{"formula": "trigonal Hf2Se3Te", "sg": "P3m1", "case": "neutral hafnium-site vacancy (V_{Hf}) (site 3 of 4), supercell of 36 atoms", "xc": "HSE06+D3(BJ)", "density of states within about 0.4 eV of the Fermi energy [states/eV per atom]": 0.068}
{"formula": "tetragonal HgP2", "sg": "P43212", "case": "(001)-oriented surface, 9.8 Å thick film", "xc": "HISS", "calculated minimum direct band gap [eV]": 2.301}
{"formula": "BaScAu", "sg": "P4/nmm", "xc": "PBEsol", "bulk elastic modulus [GPa]": 42}
{"formula": "tetragonal dinickel boride (Ni2B)", "sg": "I4/mmm", "xc": "r2SCAN", "cell volume per atom [Å^3/atom]": 9.3, "observed": "Ni2B (I4/mcm): volume = 8.82 Å³/atom (diffraction)"}
{"formula": "rhombohedral YScSe2", "sg": "R3m", "case": "(11-20)-oriented surface, 9.6 Å thick film", "xc": "r2SCAN", "mean NN distance [Å]": 2.677, "distance between the top and bottom atomic planes of the slab [Å]": 8.129, "min. internuclear distance [Å]": 2.540}
{"formula": "rhombohedral Ba3W2O9", "sg": "R-3c", "xc": "HSE06", "ΔHf [eV per atom]": -2.73}
{"formula": "monoclinic Hf5S5Se3Te2", "sg": "Cm", "xc": "HSE06+D3", "calculated minimum direct band gap [eV]": 0.734}
{"formula": "cubic K2LaO6I", "sg": "Fm-3m", "case": "neutral iodine-site vacancy (V_{I}), supercell of 40 atoms", "xc": "N12", "remark": "doubtful: the moment doesn't fit the electron count, so bands are partly filled on this k-mesh", "net spin magnetic moment per cell [Bohr magnetons]": 0.843, "maximum site-projected spin moment [Bohr magnetons]": 0.056}